Computed values

LDA run on Al3P2N (P3m1, no. 156) finished: volume = 16.5 Å³ per atom
r2SCAN run on L12 Pd3Pb finished: volume = 16.9 Å³ per atom [expt.: volume = 16.16 Å³/atom (diffraction)]
PBEsol run on Cu3AlIn2O6 (C2/m) finished: volume = 12.3 Å³ per atom
LDA run on rock-salt KBr (Fm-3m) finished: volume = 32.3 Å³ per atom [expt.: volume = 35.94 Å³/atom (diffraction)]
PBEsol run on D022 VAl3 (I4/mmm) finished: volume = 14.4 Å³ per atom
PBEsol run on CsCl-type AlIr finished: volume = 13.4 Å³ per atom
PBEsol run on Nb3CN2 (I4/mmm, no. 139) finished: volume = 10.7 Å³ per atom
AM05 run on InAlP2 (R-3m) finished: volume = 18.1 Å³ per atom